Calculations on SrFI (P4/nmm, No. 129) with PBE yield a cell parameter a of 4.257 Å, a c of 9.973 Å, a ρ of 4.291 g/cc, an average nearest-neighbour interatomic distance of 2.834 Å and an average distance between Sr and its 4 nearest neighbours of 2.529 Å. In experiments on it, a = 4.253 Å.
Calculations on Te2MoO9 (Cmmm, No. 65) with PET-OMAD-S (machine-learned potential) yield a volume per atom of 14.5 Å^3/atom.
With PBEsol, we obtain for neutral Au on the Sb site in AuSn2Sb2 (P-1, No. 2) (30 atoms per supercell, pure elements as reference) a defect formation energy of -0.05 eV.
With LDA, we obtain for a neutral In interstitial in ordered In0.25Ga0.75As (P-4m2, No. 115) (32 atoms per supercell, pure elements as reference) a defect formation energy of 2.97 eV.
Calculations on TiMo5 (P2/m) with WC (remark: doubtful: it includes the strain energy of another functional's geometry) yield a formation energy from the elements of -0.10 eV/atom.
Calculations on Ta3MoWC5 (Imm2) with PET-MAD-S 1.6 (machine-learned potential) yield a highest Γ-point phonon frequency of the simulation cell of 626.3 1/cm.
With PBE, we obtain for a C atom occupying a N lattice site (next to 2 Hf and 4 Ti) in ordered Hf0.2Ti0.8N (C2/m, No. 12) (substituted fraction x = 1/15) a DOS within ~0.4 eV of EF of 0.398 states/eV per atom.
Calculations on CuAl7 (C2/m) with PBEsol yield a cell parameter a of 12.08 Å, a lattice parameter b of 2.826 Å and a c of 9.249 Å.
Calculations on AgAuHgSiTe4 (I-4, No. 82) with PET-OMAD-S (machine-learned potential) yield a volume per atom of 30.6 Å^3/atom.
Calculations on a sheet of PbHgTe2 (R3m) (1 layer) with SCAN yield a computed energy band gap of 0.44 eV.
With LAK, we obtain for a (100)-oriented surface of argutite (germanium dioxide) (8.9-Å-thick slab) an ionisation energy of 8.95 eV.
Calculations on a (001)-oriented surface of barium hydride (Pnma, No. 62) (7.8-Å-thick slab) with HSEsol yield a computed energy band gap of 3.50 eV.
With PBE, we obtain for a (10-10)-oriented surface of Ga3PAs2 (P63mc, No. 186) (3.4-Å-thick slab) an EA of 3.44 eV.
Calculations on Cd3Hg3Se2STe3 (Cm, No. 8) with PBEsol yield a formation energy from the elements of -0.29 eV/atom.
With PBE, we obtain for a Mo atom occupying an In lattice site in Sc2InAlO6 (R3, No. 146) (substituted fraction x = 1/4) a ΔE_sub of 0.43 eV.
Calculations on a (110)-oriented surface of zinc-blende tantalum carbide (11.9-Å-thick slab) with PBE (remark: doubtful: it includes the strain energy of another functional's geometry) yield a surface energy per unit area of 2.33 J/m^2. In the lab, TaC (phase not stated) shows a mean surface energy of 1.29 J/m² (1373 K).
Calculations on C substituting for N (site 4 of 4) in α-Si3N4 (P31c) (1 in 16) with PBE yield a total spin moment ms of the cell of 1 μB and a maximum local spin moment of 0.231 μB.
Calculations on LaGeSi (F222, No. 22) with PBE yield a volume per atom of 23.1 Å^3/atom.
With SevenNet-0 (machine-learned potential), we obtain for neutral Si on the Ge site in Zr2Ti2Si3Ge (P1, No. 1) (32 atoms per supercell, pure elements as reference) a defect formation energy of -0.26 eV.
Calculations on an Al atom occupying a Ge lattice site in ordered Ge1.5Si1.5N4 (P-6, No. 174) (substituted fraction x = 1/6) with r2SCAN+D3(BJ) (remark: doubtful: it includes the strain energy of another functional's geometry) yield a ΔE_sub of -1.38 eV.
Calculations on Rb2PdHgI6 (I4/mmm, No. 139) with PBE yield a highest Γ-point phonon frequency of the simulation cell of 191.3 1/cm.
With PBE+rVV10L, we obtain for In4Ga2P3As3 (Cm) (remark: doubtful: it includes the strain energy of another functional's geometry) a formation energy from the elements of -0.23 eV/atom.
Calculations on Th3FePt2Pb3 (P-6, No. 174) with PBEsol yield a DOS within ~0.4 eV of EF of 0.668 states/eV per atom and an energy of mixing ΔE_mix (reference states: ThPtPb and ThFePb, both in space group P-62m) of -2.734 meV/atom.
With BLYP, we obtain for ZrW2N3 (Cmc21, No. 36) (remark: doubtful: it includes the strain energy of another functional's geometry) a formation energy from the elements of -0.72 eV/atom.
Calculations on a (11-20)-oriented surface of ordered AlP0.5As0.5 (R3m, No. 160) (11.8-Å-thick slab) with RPBE yield a computed energy band gap of 1.12 eV.
Calculations on Na6CdBr8 (Fm-3m, No. 225) with PBEsol yield a volume per atom of 27.6 Å^3/atom.
With PBE, we obtain for a (010)-oriented surface of Co9Cu (Amm2, No. 38) (12.5-Å-thick slab) an average nearest-neighbour interatomic distance of 2.439 Å, a slab thickness between the outermost nuclei of 11.12 Å and a min. internuclear distance of 2.393 Å.
With PBEsol, we obtain for Li4H3O3Br (P21/m, No. 11) a formation energy from the elements of -1.67 eV/atom.
With PBE, we obtain for BaFeCoAs2 (I-4m2, No. 119) a formation energy from the elements of -0.58 eV/atom.
Calculations on a neutral Te vacancy (next to 1 Hf and 2 Pt) in a sheet of HfPtSe2Te2 (36-atom cell) with PBE yield a DOS within ~0.4 eV of EF of 0.229 states/eV per atom.
Calculations on a (100)-oriented surface of CoGa3 (P42/mnm, No. 136) (6.3-Å-thick slab) with LDA yield a DOS within ~0.2 eV of EF of 0.810 states/eV per atom.
With r2SCAN, we obtain for TiMo (Cmmm, No. 65) a DOS within ~0.2 eV of EF of 1.125 states/eV per atom and a mean carrier speed at the Fermi energy of 4.563 10⁵ m/s.